Computed values

At the GGA-PBE level, the (110) surface of SrCa (P4/mmm) (11.5 Å film) shows an avg. NN distance r_NN of 3.980 Å, a slab thickness d between the centres of the outermost atoms of 8.795 Å and a minimum interatomic distance of 3.917 Å. At the r2SCAN+rVV10 level, neutral interstitial N in Rh-Al compound RhAl2 (#123) (supercell of 24 atoms) shows a near-Fermi-level density of states (DOS, window half-width ≈ 0.4 eV) of 0.273 states/eV per atom. At the rev-vdW-DF2 level, neutral antisite W on the S sublattice (next to 3 Mo) in WMoS4 (tungsten molybdenum sulfide) (#187) (supercell of 24 atoms) shows a net magnetic moment of the simulation cell (spin only) of 2.002 μB and a maximum spin magnetic moment on a single atom of 1.313 μB. At the PW91 level, a substitutional B impurity at the C site (site 5 of 5) in SnSi4C5 (#8) (sublattice concentration 1/15) (remark: doubtful: it includes the strain energy of another functional's geometry) shows a substitutional energy of 1.65 eV. At the GGA-PBEsol level, the (100) facet of SrCu2Sb2 (strontium copper antimonide) (#129) (d_slab = 9.0 Å) shows a near-Fermi-level density of states (DOS, window half-width ≈ 0.2 eV) of 0.413 states/eV per atom. According to GGA-PBEsol, a substitutional S impurity at the P site (next to 3 Mo, 1 Ta and 2 W) in TaWMo2P4 (tantalum tungsten molybdenum phosphide) (#38) (with 12.5% sulfur) has a near-Fermi-level density of states (DOS, window half-width ≈ 0.4 eV) of 0.459 states/eV per atom. According to r²SCAN, lithium indate(001) surface (#141) (d_slab = 9.3 Å) (remark: doubtful: it includes the strain energy of another functional's geometry) has a surface energy of 0.95 J/m². According to LDA, a sheet of Al2TeSe (R3m) (3 layers) has an energy of cleavage of 0.16 J/m². According to PET-OMat-S (machine-learned potential), the (010) surface of PdNiGeSi (Pmn21) (16.6 Å film) has a surface energy of 1.18 J/m². At the HSE level, a substitutional Ge impurity at the C site in 3C-carborundum (sublattice concentration 1/16) shows a computed widest gap in the density of states around E_F of 1.171 eV and a computed energy separation between the highest filled and lowest empty states of 1.171 eV. Experiment gives undoped SiC (3C, F-43m) a band gap of 2.2 eV (298 K). According to GGA-PBEsol, the (100) facet of Pb2SnTiO6 (lead tin titanium oxide) (#87) (d_slab = 8.5 Å) has an ionization potential of 5.85 eV. According to PET-OMAD-S (machine-learned potential), wurtzite zinc telluride (#186) has an E_f of -0.40 eV atom⁻¹. In the lab, ZnTe (F-43m) shows a formation enthalpy of -119.3 kJ/mol (298 K). At the r²SCAN level, Ga3AlAs2P2(010) surface (#8) (d_slab = 9.8 Å) shows a surface energy of 0.84 J/m². According to GGA-PBE, neutral interstitial H in AlB2-type hafnium diboride (+1.6% biaxial (0001) strain, 24-atom supercell, Hf-rich conditions) (remark: doubtful: it includes the strain energy of another functional's geometry) has a defect formation enthalpy ΔH_f of 1.77 eV. At the GGA-PBEsol level, hexagonal antiperovskite BiBa3N shows an a-axis lattice constant of 7.584 Å and a c-axis length of 6.660 Å. When BiBa3N (P63/mmc) is measured, a = 7.611, c = 6.679 Å (2H, BaNiO3 type). At the GGA-PBEsol level, ScVB2 (scandium vanadium boride) (#11) shows a minimum interatomic distance of 1.786 Å. According to GGA-PBEsol, the (100) facet of ThRhSi3 (thorium rhodium silicide) (#107) (d_slab = 6.4 Å) has a near-Fermi-level density of states (DOS, window half-width ≈ 0.2 eV) of 0.564 states/eV per atom. At the GGA-PBE level, layered hexagonal aluminium nitride(10-10) surface (#194) (d_slab = 8.6 Å) shows a conduction band minimum below the vacuum level of 3.01 eV. In experiments on AlN (phase not stated), the electron affinity is 1.9 eV (clean surface, approximate). According to HSE, NaCl-type caesium chloride has a computed band gap E_g of 6.10 eV. In experiments on CsCl (CsCl type, Pm-3m), the band gap is 8.3 eV (mostly low-temperature values). At the GGA-PBEsol level, the (11-20) facet of InGaN2 (indium gallium nitride) (#160) (d_slab = 8.4 Å) shows an ionization potential of 5.30 eV. At the GGA-PBE level, a neutral N vacancy (next to 6 Zr) in HfZrN2 (P-3m1) (32-atom cell) shows a near-Fermi-level density of states (DOS, window half-width ≈ 0.4 eV) of 0.285 states/eV per atom. At the WC level, As substituting for S in NaLuS2 (R-3m) (1 in 14) shows a net magnetic moment of the simulation cell (spin only) of 0.999 μB and a maximum spin magnetic moment on a single atom of 0.494 μB. At the LDA level, CdSn5O6 (Pmm2) (remark: doubtful: it includes the strain energy of another functional's geometry) shows an E_f of -1.51 eV atom⁻¹. At the GGA-PBEsol level, the (10-11) surface of Ti3O2 (R-3c) (4.2 Å film) shows a near-Fermi-level density of states (DOS, window half-width ≈ 0.2 eV) of 0.740 states/eV per atom. According to GGA-PBEsol, Zn substituting for Al (site 2 of 5) in Al5P2As3 (R3m) (1 in 20) (remark: doubtful: the moment doesn't fit the electron count, so bands are partly filled on this k-mesh) has a net magnetic moment of the simulation cell (spin only) of 0.522 μB and a maximum spin magnetic moment on a single atom of 0.045 μB. At the r²SCAN level, thallium bismuth disulfide (#166) shows an average volume per atom of 27.3 Å³ per atom. In the lab, TlBiS2 (R-3m) shows a volume of 26.59 Å³/atom (295 K, diffraction). At the GGA-PBEsol level, GaB3P4 (#215) shows an average volume per atom of 13.6 Å³ per atom. According to HSEsol, Zn substituting for Co (4-fold site) in Co2AlO4 (Imma) (1 in 8) has a computed widest gap in the density of states around E_F of 2.973 eV, a computed energy separation between the highest filled and lowest empty states of 2.973 eV, a net magnetic moment of the simulation cell (spin only) of 3 μB and a maximum spin magnetic moment on a single atom of 2.668 μB. According to r2SCAN+D3(BJ), a 2D sheet of ε-gallium(II) selenide (4 layers thick) has a conduction band minimum below the vacuum level of 3.89 eV. As measured, GaSe (phase not stated) has an electron affinity of 3.35 eV. At the PBE0@PBE level, SiGe2N4(010) surface (#11) (d_slab = 4.5 Å) shows an ionization potential of 7.21 eV. According to GGA-PBEsol, Mg2CdZn3O6 (P3m1) has a G_H of 72.36 GPa, a VRH Young's modulus of 189.8 GPa, an elastic stiffness c11 of 274.2 GPa and an elastic stiffness c12 of 118.1 GPa. At the GGA-PBE level, the (010) surface of LiSbSe2 (Cm) (5.6 Å film) shows an ionization potential of 4.80 eV.